Crystal	Space group	Theory	Mean atomic volume [Å^3/atom]	measured
NaTe	P6₃/mmc	r²SCAN	32.3	-
cesium tetrafluorobromate	Immm	r²SCAN+rVV10	18.8	-
AcGaO₃	Pm3̄m	HSE06	12.2	-
SbIF₂	Amm2	rev-vdW-DF2	26.0	-
BaCa₃Pd	Pm3̄m	r²SCAN	39.1	-
ScZr₃Cd₄	Im3̄m	PBE	21.9	-
Rb₄BaSrAg₂	P3m1	r²SCAN	64.0	-
lithium nitride hydride	R3̄m	r²SCAN	10.5	Li4NH (I41/a): volume 9.79 Å³/atom (293 K, diffraction)
NaHS	R3m	r²SCAN+rVV10	16.6	-
Ti₂NH	R3̄m	r²SCAN	9.4	-
MgTa₃C₄	Pm3̄m	r²SCAN	11.0	-
NaYCu₂O₄	P4/mmm	PBEsol	11.4	-
α-titanium nitride bromide	-	rev-vdW-DF2	18.3	volume 18.26 Å³/atom (diffraction)
BaMg₄Cd₄	I4/mmm	r²SCAN+rVV10	25.1	-
HfGe	Cmcm	r²SCAN	18.1	-
Na₂LiVF₆	C2/m	r²SCAN+U	11.3	-
MgAg7	I4/mmm	r²SCAN	17.4	-
thorium hexaboride	Pm3̄m	r²SCAN	9.9	volume 9.80 Å³/atom (diffraction)
Hg₃HfCl₆	P1̄	rev-vdW-DF2	26.9	-
VH₂BO₅	Cc	r²SCAN	8.9	-
cubic perovskite BaNbO₃	-	r²SCAN	13.8	volume 13.18 Å³/atom (diffraction)
Cs2TiO3	Cmcm	r²SCAN	23.4	-
LiLaTiO₄	P4/nmm	r²SCAN	12.3	volume 12.28 Å³/atom (diffraction)
Ag₂GaBSe₄	Pc	r²SCAN+rVV10	21.7	-